CsCO2N4 (P-1): calculated and measured properties

Volume
- measured: 15.01 Å³/atom (153 K, diffraction)
- calculated, MACE-MPA-0+D3(BJ) (machine-learned potential): 15.74 Å³/atom
- calculated, r²SCAN: 15.31 Å³/atom
- calculated, GGA-PBEsol: 15.41 Å³/atom